With DFT (r2SCAN), we obtain for NaHfTa6Bi [P4/nmm] a total magnetic moment per atom of 0.00 Bohr magnetons per atom.
Calculations on SrIr2P2 [Pnma] with r2SCAN+rVV10 yield a ΔE_f of -0.79 eV atom⁻¹.
Calculations on LaFe2P2 [I4/mmm] with DFT-PBEsol yield a bulk modulus of 135 GPa.
With DFT (r2SCAN), we obtain for TiVC [I-42d] an average volume per atom of 12.0 Å3/atom.
With DFT (r2SCAN), we obtain for the (11-20) Mo5Ga surface [P-3m1] a surface energy per unit area of 2.52 J/m^2.
Calculations on the (100) Be5Sb2Te4 surface [I4_1/amd] with r2SCAN+rVV10 yield a surface energy per unit area of 0.66 J/m^2.
With hybrid DFT (HSE06), we obtain for Na3SeS2 [P321] a theoretical direct gap E_g^dir of 2.40 eV and a theoretical E_g^SOC of 1.32 eV.
Calculations on Ca7Cd4Sb4Te5 [R-3m] with r2SCAN+rVV10 yield a total magnetic moment per atom of 0.00 Bohr magnetons per atom.
With r2SCAN+rVV10, we obtain for Ag2PbAl2Sn3S8 [P2_1/c] a volumetric mass density of 4.85 g cm⁻³, a decomposition energy (negative if stable) of 30 meV per atom and an E_coh of 3.95 eV atom⁻¹.
With r2SCAN+rVV10, we obtain for Sc2HfPt3SnSb2 [Cmc2_1] a volumetric mass density of 11.10 g cm⁻³, a decomposition energy (negative if stable) of 192 meV per atom, an E_coh of 5.76 eV atom⁻¹ and an electronic DOS g(E_F) of 0.10 per eV per atom.
Measurements on BaB2O4 (R3c) find a band gap of 6.2 eV (β, single crystal, 298 K, direct). Calculations on β-BBO (BaB2O4) with hybrid DFT (HSE06) yield a theoretical bandgap of 6.70 eV.
With r2SCAN+rVV10, we obtain for the (132) ordered Hg0.2Zn0.8Se0.2S0.8 surface [I-4] a semilocal IP of 6.16 eV and a semilocal electron affinity χ = E_vac − E_C of 4.42 eV.
In the lab, MgAl2O4 (Fd-3m) shows a volume of 9.87 Å³/atom (diffraction). With DFT (r2SCAN), we obtain for MgAl2O4 [P3m1] an average volume per atom of 9.5 Å3/atom.
With DD-r2SCANH with spin-orbit coupling, we obtain for CuAl2PN4 [I-4] a theoretical bandgap of 4.09 eV.
Calculations on Sc4In2O [I4/mmm] with DFT (r2SCAN) yield an average volume per atom of 20.5 Å3/atom.
With the study of a defect (r2SCAN, against HSE06's band edges), we obtain for Ag in an interstitial position (Ag_i) in rock salt MgO a defect formation energy for a midgap Fermi level, minimized over the allowed atomic chemical potentials of 9.95 eV and a silver interstitial defect formation energy relative to the pure element, with the Fermi level at midgap of 9.95 eV.
With DFT (r2SCAN), we obtain for ZnIn2GeN4 [Pc] an average volume per atom of 13.3 Å3/atom.
With r2SCAN+rVV10, we obtain for GdBi30CrSe40S8 [P1] a modulus of rigidity of 17 GPa and an E of 44 GPa.
With DFT (r2SCAN), we obtain for CoNiGe2 [Pmn21] a bulk modulus of 157 GPa.
As measured, CoF2 (P42/mnm) has a formation enthalpy of -159 kcal/mol (single crystal, 298 K). With r2SCAN+U, we obtain for CoF2 [P42/mnm] a ΔE_f of -2.36 eV atom⁻¹.
With DFT (r2SCAN), we obtain for the (111) Mg3B2N4 surface [Ccce] a VBM depth below vacuum of 5.09 eV.
With DFT (r2SCAN), we obtain for Pt3Si7 [Im-3m] an average volume per atom of 15.9 Å3/atom.
Calculations on PbMg38O39 [I4/m] with r2SCAN for the defects, against the other code's G0W0 band edges yield a p-type pinning energy E_pin(p) − E_VBM(G₀W₀) of 0.08 eV and an n-type pinning energy below the G0W0 conduction band minimum of 4.76 eV.
With DFT (r2SCAN), we obtain for Li2BaSr2Sc2O5Te2 [I4/mmm] a volumetric mass density of 4.91 g cm⁻³ and an E_coh of 5.35 eV atom⁻¹.